First-principles data

According to PET-MAD-S 1.6 (machine-learned potential), zinc-blende cadmium sulphide [F4̄3m, cubic] has a volume of 25.4 Å³ per atom. In experiments on CdS (F-43m), the volume is 24.81 Å³/atom (diffraction).